{"compound": "triclinic ordered KBiSe0.5S1.5", "space_group": "P1, No. 1", "method": "r2SCAN+rVV10", "m_h at 6° to [100] [mₑ]": 0.78, "effective mass of holes at 6° to the b-axis [mₑ]": 2.2, "hole eff. mass (5° from ab-plane normal) [mₑ]": 3.5}
{"compound": "monoclinic Ba3Sb2P4O16", "space_group": "C2/c, No. 15", "method": "r2SCAN", "hole eff. mass (14° from c) [mₑ]": 2.4, "effective hole mass along a direction tilted 14° from the normal to the b–c plane [mₑ]": 4.1, "b-axis hole mass m_h,b [mₑ]": 10}
{"compound": "monoclinic HfKRbO3", "space_group": "C2/c, No. 15", "method": "r2SCAN", "hole eff. mass (18° from c) [mₑ]": 1.5, "effective hole mass along a direction tilted 18° from the normal to the b–c plane [mₑ]": 5.9}
{"compound": "monoclinic MoCu3La4O12", "space_group": "P21/m, No. 11", "method": "r2SCAN", "b-axis hole mass m_h,b [mₑ]": 6.6, "hole effective mass along c [mₑ]": 8.8}
{"compound": "ZnGaAlTe2Se2", "space_group": "C2", "method": "r2SCAN+rVV10", "hole effective mass along the a axis [mₑ]": 0.17, "b-axis hole mass m_h,b [mₑ]": 1.1, "m_h* (⊥ ab plane) [mₑ]": 16}
{"compound": "CsRbBr2", "space_group": "P4/mmm", "method": "r2SCAN+rVV10", "ab-plane hole mass [mₑ]": 1.6, "hole effective mass along c [mₑ]": 1.9}
{"compound": "trigonal ordered Cs1.5K0.5AgH3", "space_group": "P-3m1, No. 164", "method": "r2SCAN+rVV10", "ab-plane hole mass [mₑ]": 1.0, "hole effective mass along c [mₑ]": 1.1}
{"compound": "C24H20CdN10O6", "space_group": "P-1", "method": "r2SCAN+rVV10", "hole effective mass at 16° from [1−10] [mₑ]": 1.2, "hole effective mass at 21° from [110] [mₑ]": 2.9, "hole eff. mass (8° from ab-plane normal) [mₑ]": 12}
{"compound": "trigonal AlSrGeH", "space_group": "P3m1, No. 156", "method": "r2SCAN", "ab-plane hole mass [mₑ]": 0.52, "hole effective mass along c [mₑ]": 0.84}
{"compound": "monoclinic Np2CeSr3N6", "space_group": "C2/m, No. 12", "method": "r2SCAN", "hole effective mass at 20° from [101] [mₑ]": 2.6, "b-axis hole mass m_h,b [mₑ]": 2.9, "hole effective mass at 22° from [10−1] [mₑ]": 4.8}
{"compound": "Cu2Mn(PO4)2", "space_group": "P1", "method": "r2SCAN+U", "m_h at 5° to [100] [mₑ]": 5.8, "effective mass of holes at 16° to the b-axis [mₑ]": 33}
{"compound": "CdCo2Br6", "space_group": "C2/m", "method": "r2SCAN+U+rVV10", "b-axis hole mass m_h,b [mₑ]": 0.98, "m_h at 2° to [100] [mₑ]": 15, "hole eff. mass (2° from ab-plane normal) [mₑ]": 39}
{"compound": "BaCoNbO5", "space_group": "C2/c", "method": "r2SCAN+U", "effective hole mass along a direction tilted 7° from the normal to the b–c plane [mₑ]": 2.1, "hole eff. mass (7° from c) [mₑ]": 12, "b-axis hole mass m_h,b [mₑ]": 14}
{"compound": "trigonal InHgKCl6", "space_group": "P-31c, No. 163", "method": "r2SCAN+rVV10", "ab-plane hole mass [mₑ]": 7.2}
{"compound": "tetragonal Bi2O2Se", "space_group": "I4/mmm, No. 139", "method": "r2SCAN", "ab-plane hole mass [mₑ]": 0.43, "hole effective mass along c [mₑ]": 31, "experiment": "hole mass = 0.3 m_e (single crystal, transverse, ARPES)"}
{"compound": "triclinic SnZnGe2Cl8", "space_group": "P-1, No. 2", "method": "r2SCAN+rVV10", "hole effective mass at 19° from [11−1] [mₑ]": 1.9, "hole effective mass at 16° from [1−1−1] [mₑ]": 2.5, "hole effective mass at 19° from [101] [mₑ]": 5.3}